{"compound": "orthorhombic V2NbSi6", "space_group": "C222, orthorhombic", "system": "P = 2 GPa", "method": "PBEsol", "DOS within ~0.2 eV of E_F [states/eV per atom]": 0.487}
{"compound": "monoclinic Mg4SSe2Te", "space_group": "Cm, monoclinic", "method": "HSE03", "calculated min. direct gap [eV]": 2.711}
{"compound": "monoclinic PdTiZr2Si4", "space_group": "Pm, monoclinic", "system": "+1.2% (010) biaxial strain", "method": "r2SCAN", "longest center-to-vertex distance in the Zr coordination polyhedron [Å]": 3.008, "strain perpendicular to the (010) plane [%]": -0.950}
{"compound": "monoclinic Co2Fe", "space_group": "C2/m, monoclinic", "system": "+1.5% (001) biaxial strain", "method": "MEAM (force field)", "volume per atom [A^3/atom]": 11.4}
{"compound": "rhombohedral ZrCa4O6", "space_group": "R-3c, rhombohedral", "method": "SevenNet-l3i5 (machine-learned potential)", "remark": "without LO-TO splitting", "top zone-centre optical mode [cm⁻¹]": 653}
{"compound": "rhombohedral Tl2Cs2I3Cl3", "space_group": "R3m, rhombohedral", "system": "-1% (0001) biaxial strain", "method": "HSE06@PBE", "calculated E_g [eV]": 0.99}
{"compound": "tetragonal Sn2MnTmMg", "space_group": "P4/nmm, tetragonal", "method": "PBE", "E_form [eV per atom]": -0.14}
{"compound": "rock salt germanium(II) sulfide", "space_group": "Fm-3m, cubic", "method": "PET-OMAD-S (machine-learned potential)", "volume per atom [A^3/atom]": 19.0, "expt.": "GeS (Pnma): volume 20.48 Å³/atom (diffraction)"}
{"compound": "GeSb2Se4", "system": "atomically thin sheet, +1.2% in-plane biaxial strain", "method": "rev-vdW-DF2", "E_strained − E_unstrained [meV/atom]": 2.059, "mean in-plane 2D stress (positive = tensile) [N/m]": 1.312}
{"compound": "tetragonal NbH (niobium monohydride)", "space_group": "I4/mmm, tetragonal", "system": "-0.75% (001) biaxial strain", "method": "r2SCAN", "volume per atom [A^3/atom]": 10.0}
{"compound": "hexagonal VMo3Te8", "space_group": "P-6m2, hexagonal", "system": "-1.5% (0001) biaxial strain", "method": "rev-vdW-DF2", "strain perpendicular to the (0001) plane [%]": 0.940}
{"compound": "orthorhombic CuLiB2C2", "space_group": "Imm2, orthorhombic", "system": "+1.6% strain along [001], no Poisson relaxation", "method": "PBEsol", "calculated E_g [eV]": 0.00}
{"compound": "cubic B4SbP3", "space_group": "P-43m, cubic", "system": "+2% (110) biaxial strain", "method": "PBE", "directionally averaged hole effective mass (harmonic mean) [m₀]": 0.300, "E_strained − E_unstrained [meV/atom]": 11.30, "direction-averaged in-plane stress σ_ip (positive for tension) [GPa]": 6.708}
{"compound": "rhombohedral HfW4CN4", "space_group": "R3m, rhombohedral", "method": "MACE-MPA-0 (machine-learned potential)", "E_form [eV per atom]": -0.34}
{"compound": "Sn3SiC4", "space_group": "P-43m", "method": "RPBE", "effective mass of electrons [m₀]": 0.45}
{"compound": "VZrCN", "space_group": "R3m", "method": "PBE", "DOS within ~0.2 eV of E_F [states/eV per atom]": 0.464, "mean Fermi speed [10⁵ m/s]": 3.875}
{"compound": "anatase TiO2", "space_group": "I41/amd", "method": "PBE", "mass per unit volume [g/cm3]": 3.773, "mean nearest-neighbour (NN) spacing [Å]": 1.949, "cell parameter a [Å]": 3.806, "unit-cell parameter c [Å]": 9.705, "shortest Ti–X distance (X any atom) [Å]": 1.949, "expt.": "density 3.9 g/cm³ (anatase), a = 3.787, c = 9.539 Å (powder X-ray diffraction)"}
{"compound": "Ti2TaVGe2Si6", "space_group": "C2", "method": "PET-OMat-S (machine-learned potential)", "volume per atom [A^3/atom]": 14.4}
{"compound": "monoclinic Pt3S2Se4", "space_group": "C2/m, monoclinic", "system": "C2/m-type order, 39% pairs of dissimilar atoms", "method": "optB88-vdW", "calculated E_g [eV]": 0.00}
{"compound": "B2 AlPt", "space_group": "Pm-3m, cubic", "method": "optB88-vdW", "bulk elastic modulus [GPa]": 173}
{"compound": "trigonal InAuAsCl", "space_group": "P3m1, trigonal", "method": "PBEsol+D3", "DOS within ~0.2 eV of E_F [states/eV per atom]": 0.435, "mean Fermi speed [10⁵ m/s]": 4.099}
{"compound": "orthorhombic CrTmSi", "space_group": "Pnma, orthorhombic", "method": "PBE", "cell parameter a [Å]": 6.954, "lattice parameter b [Å]": 4.201, "unit-cell parameter c [Å]": 7.443}
{"compound": "cubic Ni2Ag2OF6", "space_group": "Fd-3m, cubic", "method": "PBE+U", "magnetic moment [Bohr magnetons per atom]": 0.00}
{"compound": "B2 ZrCu", "method": "PBE", "E_form [eV per atom]": -0.12}
{"compound": "rhombohedral Sb2Te3 (antimony tritelluride)", "space_group": "R-3m, rhombohedral", "system": "+0.5% (0001) biaxial strain", "method": "PET-MAD-S 1.6+D3(BJ) (machine-learned potential)", "volume per atom [A^3/atom]": 33.0, "expt.": "unstrained Sb2Te3 (R-3m): volume 31.24 Å³/atom (diffraction)"}
{"compound": "cubic perovskite yttrium monoaluminate", "space_group": "Pm-3m, cubic", "system": "P = 10 GPa", "method": "GW (G₀W₀@PBE)", "calculated E_g [eV]": 4.66}
{"compound": "orthorhombic Ti2N2O", "space_group": "Cmc21, orthorhombic", "method": "PW91", "lowest optical-branch frequency at the BZ center (negative for an imaginary mode) [cm⁻¹]": 86.35}
{"compound": "rhombohedral NiRuSi4", "space_group": "R-3m, rhombohedral", "method": "PBEsol", "lowest optical-branch frequency at the BZ center (negative for an imaginary mode) [cm⁻¹]": 90.31}
{"compound": "cubic AuMn", "space_group": "Pm-3m, cubic", "system": "uniaxial [001] strain of -0.5%", "method": "vdW-DF", "DOS within ~0.4 eV of E_F [states/eV per atom]": 0.623, "maximum atom-resolved spin moment [μB]": 4.196, "E_strained − E_unstrained [meV/atom]": 0.054, "uniaxial stress (tension positive) [GPa]": -0.157, "expt.": "unstrained AuMn (body-centred tetragonal, c/a < 1, P4/mmm): ordered moment 4.2 μB (for Mn)"}
{"compound": "MoWS2Se2", "system": "atomically thin sheet, +1.6% in-plane biaxial strain", "method": "r2SCAN+rVV10", "calculated min. direct gap [eV]": 1.569}
{"compound": "rhombohedral SnAl3Pd4", "space_group": "R3, rhombohedral", "method": "PET-MAD-S 1.6 (machine-learned potential)", "E_form [eV per atom]": -0.77}
{"compound": "hexagonal YCs2AsSe", "space_group": "P-6m2, hexagonal", "system": "+2% (0001) biaxial strain", "method": "SevenNet-l3i5+D3(BJ) (machine-learned potential)", "E_strained − E_unstrained [meV/atom]": 7.622, "direction-averaged in-plane stress σ_ip (positive for tension) [GPa]": 1.323}